Simulation summary

Calculations on a neutral germanium monovacancy (VGe) (site 3 of 5) in SiGe5N8 (space group Pm) (28-atom cell) with GGA-PBE yield a calculated widest gap near the Fermi level of 1.530 eV and a calculated gap between filled and empty levels of 0.000 eV. Calculations on tin incorporated on the indium sublattice (SnIn) (site 3 of 3) in In3Al3P5As (space group P3m1) (1 in 12) with GGA-PBEsol yield a calculated widest gap near the Fermi level of 0.595 eV and a calculated gap between filled and empty levels of 0.000 eV. Calculations on alpha-quartz SiO2 (space group P3221) with PBE0@PBE yield a calculated widest gap near the Fermi level of 8.470 eV and a calculated gap between filled and empty levels of 8.470 eV. Experiment gives it a band gap of 8.9 eV (hexagonal, direct). Calculations on a neutral potassium monovacancy (VK) in CsKBrI (space group Pmm2) (under +1% of biaxial strain in the (100) plane (on the ordered crystal's own axes), 32-atom cell) with PBEsol+D3(BJ) (remark: doubtful: the moment doesn't fit the electron count, so bands are partly filled on this k-mesh) yield a calculated widest gap near the Fermi level of 4.231 eV and a calculated gap between filled and empty levels of 0.000 eV. With HSE06@PBE, we obtain for a neutral F vacancy in rutile MgF2 (space group P42/mnm) (24-atom cell) a calculated widest gap near the Fermi level of 6.199 eV and a calculated gap between filled and empty levels of 1.481 eV. In experiments on undoped MgF2 (P42/mnm), the band gap is 12.4 eV (reflectance). With vdW-DF-C09, we obtain for YSc2In2N5 (space group I4mm) a calculated widest gap near the Fermi level of 0.536 eV and a calculated gap between filled and empty levels of 0.536 eV. With GGA-PBE, we obtain for the neutral arsenic self-interstitial (As_i) in wurtzite AlAs (48-atom cell) a calculated widest gap near the Fermi level of 0.882 eV and a calculated gap between filled and empty levels of 0.108 eV. Measurements on undoped AlAs (F-43m) find a band gap of 2.16 eV (approximate). Calculations on neutral silicon on the germanium site (SiGe) (site 2 of 2) in Ge2SiN4 (space group Cc) (28-atom cell) with HSE03 yield a calculated widest gap near the Fermi level of 3.625 eV and a calculated gap between filled and empty levels of 3.625 eV. Calculations on lead incorporated on the gallium sublattice (PbGa) in InGaSSe (space group P-6m2) (12.5% Pb) with HSEsol yield a calculated widest gap near the Fermi level of 0.388 eV and a calculated gap between filled and empty levels of 0.000 eV. With HSE, we obtain for tantalum incorporated on the tungsten sublattice (TaW) in a sheet of Cu2WP2Cl2 (1 in 4) (remark: doubtful) a calculated widest gap near the Fermi level of 0.999 eV. Calculations on a neutral hafnium monovacancy (VHf) in Nb2HfO6 (space group P42/mnm) (36-atom cell) with WC yield a calculated widest gap near the Fermi level of 1.870 eV and a calculated gap between filled and empty levels of 0.000 eV. With HSE, we obtain for bromine incorporated on the selenium sublattice (BrSe) in HfZr2S5Se (space group P3m1) (1 in 4) a calculated widest gap near the Fermi level of 1.056 eV and a calculated gap between filled and empty levels of 0.000 eV. Calculations on bismuth incorporated on the germanium sublattice (BiGe) in phenacite-type Ge3N4 (1 in 12) with mBJ (remark: doubtful) yield a calculated widest gap near the Fermi level of 0.951 eV. With GFN1-xTB (tight binding), we obtain for a neutral copper interstitial (Cu_i) in W4SSe7 (space group P3m1) (36-atom cell) a calculated widest gap near the Fermi level of 0.543 eV and a calculated gap between filled and empty levels of 0.000 eV. Calculations on Ga4As3P (space group Cm) with PBEsol+D3 yield a calculated widest gap near the Fermi level of 0.742 eV and a calculated gap between filled and empty levels of 0.742 eV. In experiments on Ga4As3P (alloy, F-43m), the band gap is 1.72 eV (film, photoluminescence). With revPBE+D3(BJ), we obtain for zinc-blende BeSe (space group F-43m) a calculated widest gap near the Fermi level of 2.693 eV and a calculated gap between filled and empty levels of 2.693 eV. In experiments on it, the band gap is 4.2 eV. With r²SCAN, we obtain for CdHgSSe (space group P3m1) a calculated widest gap near the Fermi level of 0.249 eV and a calculated gap between filled and empty levels of 0.249 eV. With DFT-LDA, we obtain for Ge3Si3N8 (space group P-6) a calculated widest gap near the Fermi level of 3.252 eV and a calculated gap between filled and empty levels of 3.252 eV. Calculations on antimony incorporated on the lead sublattice (SbPb) in a sheet of PbSn3O4 (1 in 4) with revPBE+D3 (remark: doubtful: the moment doesn't fit the electron count, so bands are partly filled on this k-mesh) yield a calculated widest gap near the Fermi level of 2.812 eV and a calculated gap between filled and empty levels of 0.000 eV. Calculations on nitrogen incorporated on the oxygen sublattice (NO) (site 4 of 4) in BaSrTi2O6 (space group P4mm) (8.33% N) with r²SCAN yield a calculated widest gap near the Fermi level of 1.404 eV and a calculated gap between filled and empty levels of 0.000 eV. In the lab, Ba0.5Sr0.5TiO3 (alloy, Pm-3m) shows an optical gap of 3.05 eV (film, spin-coated at 5500 rpm on Si(100), annealed 850 C, reflectance Tauc plot). Calculations on a neutral silicon monovacancy (VSi) (site 1 of 5) in SnSi13 (space group R3) (42-atom cell) with PBEsol0 (remark: doubtful) yield a calculated widest gap near the Fermi level of 0.899 eV, a calculated gap between filled and empty levels of 0.899 eV and a net spin moment of the cell of 2 μB. Calculations on nitrogen incorporated on the oxygen sublattice (NO) (6-fold site) in A-type Y2O3 (space group P-3m1) (16.7% N) with HSE yield a calculated widest gap near the Fermi level of 2.732 eV, a calculated gap between filled and empty levels of 1.265 eV, a net spin moment of the cell of 1 μB and a largest spin moment on one atom of 0.548 μB. Measurements on undoped Y2O3 (Ia-3) find a band gap of 5.6 eV (approximate). Calculations on SiGe3O8 (space group C2) with GGA-PBEsol yield a calculated widest gap near the Fermi level of 3.556 eV and a calculated gap between filled and empty levels of 3.556 eV. With optB86b-vdW, we obtain for Bi2O2Se (space group I4/mmm) a calculated widest gap near the Fermi level of 0.385 eV and a calculated gap between filled and empty levels of 0.385 eV.